{"compound": "PdSeS", "space_group": "P212121", "system": "(010) surface, 8.6 Å film", "measured": "bulk PdSeS (alloy, Pbca): band gap = 0.65 eV", "method": "DFT (PBE)", "theoretical direct gap E_g,dir [eV]": 0.384}
{"compound": "WMoSe4", "space_group": "Pmmn", "system": "sheet, 2 layers", "method": "HSE06@PBE", "E_vac − E_CBM [eV]": 3.5}
{"compound": "KMnS2", "space_group": "C2/c", "method": "HSE06 hybrid DFT", "theoretical bandgap energy [eV]": 0.7}
{"compound": "WC-type TaC", "space_group": "P-6m2", "system": "(11-20) surface, 10.6 Å film", "method": "DFT (PBEsol)", "average nearest-neighbour interatomic distance [Å]": 2.172, "height difference between the highest and lowest nuclei in the film [Å]": 8.820, "minimum distance between any two atoms [Å]": 2.037}
{"compound": "Pd4Se5S3", "space_group": "R3", "method": "SevenNet-0 (machine-learned potential)", "remark": "doubtful: the cell and its end members may not have kept one structure", "mixing enthalpy with respect to Pa-3 PdSe2 and Pa-3 PdS2 [meV atom⁻¹]": 6.254}
{"compound": "(100) ordered Ga0.5Al0.5As surface", "space_group": "Pmn2_1", "system": "8.1 Å film", "method": "HSE06@PBE", "theoretical direct gap E_g,dir [eV]": 1.803}
{"compound": "ordered Ge0.2Si0.8C", "space_group": "R3m", "method": "DFT (PBEsol)", "cell volume per atom [Å³/atom]": 11}
{"compound": "ε-FeSi", "space_group": "P213", "system": "(001) surface, 8.8 Å film", "method": "MACE-MPA-0 (machine-learned potential)", "surface energy [J/m^2]": 2.1}